DFT results

Formula & Symmetry & Case & Theory & Remark & Result & expt. \\
\hline
BaAs & P-1, #2 & - & r2SCAN meta-GGA & - & unit cell dimension a 4.597 Å; lattice parameter b 5.099 Å; lattice constant c 6.247 Å; mass density 5.241 g/cm³; average nearest-neighbor distance 2.891 Å; mean As NN distance 2.504 Å & - \\
Ni2CuSn4 (0001) surface & R-3m, #166 & 8.6 Å slab & HSE06 hybrid DFT & - & electronic density of states near the Fermi level (within about 0.2 eV) 0.542 states/eV per atom & - \\
Ga4N2PAs (010) surface & Cm, #8 & 7.1 Å slab & r2SCAN meta-GGA & - & calculated band-gap energy 1.11 eV & - \\
AuCu2SiS4 & I-42m & (100) surface, 8.0 Å film & r2SCAN meta-GGA & - & vacuum work function 6.24 eV & - \\
SrCaS2O8 & P-3m1 & N substituting for O (1-fold site), 1 in 24 & GGA-PBEsol & - & total magnetization of the cell 1 μB; highest spin moment of any atom 0.461 μB & - \\
IrCoAl2 & P4/mmm, #123 & - & r2SCAN meta-GGA & - & V/N 12.4 Å3/atom & - \\
Ti6TaAlC4 & P-6m2 & neutral O interstitial, 48-atom cell & GGA-PBEsol & - & electronic density of states near the Fermi level (within about 0.4 eV) 0.430 states/eV per atom & - \\
Ni13Al3 & Amm2, #38 & Zn_Al defect (next to 2 Al and 10 Ni), 1 out of 6 & GGA-PBEsol & - & unit cell dimension a 5.055 Å; lattice parameter b 8.025 Å; lattice constant c 8.540 Å; average distance from the dopant site to its 12 nearest neighbors 2.506 Å; relative change in mean atomic volume -0.097 % & - \\
CaNbRh2 & - & film with its surfaces parallel to the (110) planes, ≈9-Å-thick layer with the outermost Ca substituted by Li, indices in the ordered crystal's lattice basis & DFT-LDA & - & calculated band-gap energy 0.00 eV & - \\
Zr3V2Ge3 & P63/mcm, #193 & Zr_i⁰ defect, 32 atoms per supercell & DFT-LDA & - & electronic density of states near the Fermi level (within about 0.4 eV) 0.652 states/eV per atom & - \\
ordered InP0.4As0.6 (100) surface & I-4m2, #119 & 6.4 Å slab & HSE06 hybrid DFT & - & calculated Eg^dir 1.553 eV & InP0.4As0.6 (alloy, F-43m): band gap 0.79 eV (film, 77 K, photoluminescence) \\
Ti3Se4 & P63/m, #176 & Ga_Ti defect, dopant: Ga, 5.56% & r²SCAN+SOC & - & electronic density of states near the Fermi level (within about 0.4 eV) 0.638 states/eV per atom & - \\
InN (indium nitride) & F-43m, #216 & Cr_In defect, 1 out of 16 & PBEsol+SOC & doubtful: the moment doesn't fit the electron count, so bands are partly filled on this k-mesh & total magnetization of the cell 2.036 μB; highest spin moment of any atom 1.849 μB; largest single-atom μ_orb (magnitude) 0.036 μB & - \\
ordered Hf2NiAs0.25P0.75 & Cm, #8 & - & r2SCAN meta-GGA & - & formation energy per atom -0.99 eV/atom & - \\
HfCoAs & Pnma & (010) surface, 9.4 Å film & r2SCAN meta-GGA & - & surface formation energy 2.18 J m-2 & - \\
Ca2Pt3PdZn4 & C222, #21 & Ag_Zn defect (site 2 of 3), 1 out of 12 & r2SCAN meta-GGA & - & energy of substitution 0.90 eV & - \\
RuRh2Pt & P4mm, #99 & - & r2SCAN meta-GGA & - & calculated band-gap energy 0.00 eV & - \\
CsMgBr3 (cesium magnesium bromide) & P63/mmc, #194 & (10-10) face, 6.5 Å slab & r2SCAN meta-GGA & - & surface formation energy 0.11 J m-2 & - \\
Sc4TiIn5 (110) surface & P4/mmm, #123 & 4.4 Å slab & DFT-LDA & - & vacuum work function 3.49 eV & - \\
YRh2Sn & P4/mmm, #123 & V_Sn⁰ defect, vs. pure elements, 32 atoms/cell & HSE06 hybrid DFT & doubtful: it includes the strain energy of another functional's geometry & energy of formation 1.40 eV & - \\
Mn5Ge & Cmmm & (100) surface, 3.7 Å film & HSE06 hybrid DFT & - & calculated band-gap energy 0.00 eV & - \\
ZrSn3S7Se & P3m1 & neutral Sn vacancy (site 2 of 3), 36-atom cell & HSE06+D3(BJ) & doubtful & calculated widest gap in the density of states around EF 0.548 eV & - \\
Cd4Zn3SeS6 & C2, #5 & middle dopant pair & vdW-DF2 & - & calculated widest gap in the density of states around EF 1.015 eV; calculated HOMO-LUMO gap 1.015 eV & - \\
chalcopyrite silver gallium sulfide & I-42d, #122 & - & GGA-PBEsol & - & V/N 20.9 Å3/atom & volume 21.15 Å³/atom (diffraction) \\